Computed values

KLi3I4 (potassium lithium iodide) (Pm-3m, #221) / GGA-PBE / formation energy from the elements -1.29 eV atom⁻¹
W3Mo (P42/mmc) / GGA-PBEsol / formation energy from the elements 0.09 eV atom⁻¹
Li3In2 intermetallic (R-3m, #166) / PET-OMAD-S (machine-learned potential) / formation energy from the elements -0.33 eV atom⁻¹; vs experiment: formation enthalpy -130.5 kJ/mol (298 K, solution calorimetry in liquid tin)
LiI (lithium iodide) (P63/mmc, #194) / PBEsol+SOC (remark: doubtful: it includes the strain energy of another functional's geometry) / formation energy from the elements -1.36 eV atom⁻¹; vs experiment: LiI (NaCl type, Fm-3m): formation enthalpy -64.6 kcal/mol (298 K)
CsK2La3S6 (cesium potassium lanthanum sulfide) (C2/m, #12) / GGA-PBEsol / formation energy from the elements -1.90 eV atom⁻¹
TaNbN2 (tantalum niobium nitride) (P4/mmm, #123) / r²SCAN+SOC / formation energy from the elements -1.03 eV atom⁻¹
Rh3Ag intermetallic (P4/mmm, #123) / GGA-PBE / formation energy from the elements 0.13 eV atom⁻¹
SnZnS2 (P-4m2) / GGA-PBEsol / formation energy from the elements -0.39 eV atom⁻¹
rock-salt TaC / GGA-PBEsol / formation energy from the elements -0.68 eV atom⁻¹; vs experiment: formation enthalpy -34.1 kcal/mol (298.15 K)
GeSnC2 (P-4m2, #115) / PET-MAD-S 1.6+D3(BJ) (machine-learned potential) / formation energy from the elements 0.58 eV atom⁻¹
rock-salt LaSe (Fm-3m) / PBE+D3(BJ) / formation energy from the elements -2.03 eV atom⁻¹; vs experiment: formation enthalpy -2.0651 eV/atom (298 K)
Mo3Ag intermetallic (Pm-3m, #221) / PET-OMat-S (machine-learned potential) / formation energy from the elements 0.41 eV atom⁻¹
TaHfN (tantalum hafnium nitride) (P4/nmm, #129) / GGA-PBEsol / formation energy from the elements -0.86 eV atom⁻¹
InGa2As2Sb (I-4m2, #119) / GGA-PBEsol / formation energy from the elements -0.19 eV atom⁻¹
TiAl3-type Ga3Ta / GGA-PBEsol / formation energy from the elements -0.23 eV atom⁻¹
LaCuAs2 (lanthanum copper arsenide) (P4/nmm, #129) / PET-OMAD-S (machine-learned potential) / formation energy from the elements -0.89 eV atom⁻¹
WMo5Pt2 (P-4m2) / PET-OMat-S (machine-learned potential) / formation energy from the elements -0.10 eV atom⁻¹
CuPt-ordered In2PAs / GGA-PBE / formation energy from the elements -0.25 eV atom⁻¹
Hf2CN (R3m) / r²SCAN / formation energy from the elements -1.14 eV atom⁻¹
HfNbN2 (hafnium niobium nitride) (P-6m2, #187) / GGA-PBEsol / formation energy from the elements -1.55 eV atom⁻¹
C15 Mo2Zr / r²SCAN / formation energy from the elements -0.14 eV atom⁻¹; vs experiment: formation enthalpy -17.4 kJ/mol (powder, high-temperature direct synthesis calorimetry)
LaNi2P2 (I4/mmm) / LDA (remark: doubtful: it includes the strain energy of another functional's geometry) / formation energy from the elements -1.04 eV atom⁻¹
ZrHf3C4 (zirconium hafnium carbide) (Pmmm, #47) / PET-MAD-S 1.6 (machine-learned potential) / formation energy from the elements -1.11 eV atom⁻¹
VTiC (vanadium titanium carbide) (R3m, #160) / GGA-PBEsol / formation energy from the elements -0.58 eV atom⁻¹
KSnAs (potassium tin arsenide) (P63mc, #186) / LDA / formation energy from the elements -0.42 eV atom⁻¹
Ta3TiC4 (tantalum titanium carbide) (P4/mmm, #123) / LDA+SOC (remark: doubtful: it includes the strain energy of another functional's geometry) / formation energy from the elements -0.74 eV atom⁻¹
NbSiC2 (R3m, #160) / PET-OMAD-S (machine-learned potential) / formation energy from the elements 0.11 eV atom⁻¹
ReP2 (P63/mmc) / GGA-PBE / formation energy from the elements 0.20 eV atom⁻¹
TiAgGa2 intermetallic (I-4m2, #119) / r²SCAN / formation energy from the elements -0.15 eV atom⁻¹
CuRu3Al2 intermetallic (P-3m1, #164) / PET-OMAD-S (machine-learned potential) / formation energy from the elements -0.24 eV atom⁻¹
Al2PSb (R3m, #160) / r²SCAN+D4 (remark: doubtful: it includes the strain energy of another functional's geometry) / formation energy from the elements -0.39 eV atom⁻¹
RuRhAgTi intermetallic (F-43m, #216) / LDA / formation energy from the elements -0.08 eV atom⁻¹